Calculated properties

Calculations on Cd2ZnN2 [I4/mmm] (-0.75% uniaxial strain along [110]) with PBEsol yield a density of states within about 0.2 eV of the Fermi level of 0.096 states/eV per atom, an energy relative to the unstrained cell of 0.203 meV/atom and a uniaxial stress, positive in tension of -0.582 GPa.
With HSE06@PBE, we obtain for CdSnO3 [R32] a theoretical band gap of 1.84 eV. In the lab, CdSnO3 (Pnma) shows an optical gap of 3.0 eV (at an unstated temperature).
With PBE, we obtain for InMgRbP2 [P-4m2] a volume of 31.7 Å³ per atom.
With PBEsol, we obtain for Pb3SnNb2O9 [P-3m1] a formation energy of -1.85 eV per atom.
With HSEsol, we obtain for Mg2Cd2S3Te [P3m1] a theoretical band gap of 1.05 eV.
Calculations on rock-salt MnS (+1.2% biaxial strain parallel to (001)) with revPBE (remark: not the ground state) yield a density of states within about 0.2 eV of the Fermi level of 0.467 states/eV per atom, a mean Fermi velocity of 5.229 10⁵ m/s, a spin polarisation near the Fermi level of 7.42 % and a largest spin moment on one atom of 4.209 μB. Experimentally, unstrained MnS (α, Fm-3m) has an ordered moment of 5 μB (for Mn, low temperature, neutron diffraction).
With HSE06@PBE, we obtain for HfSi2N4 [Cc] a theoretical smallest direct gap of 3.300 eV.
With PBEsol, we obtain for bcc Ti (remark: doubtful: the cell is unstable against strain in DFT) an elastic constant C11 of 101.7 GPa, an elastic constant C12 of 119.1 GPa and an elastic constant C44 of 40.74 GPa.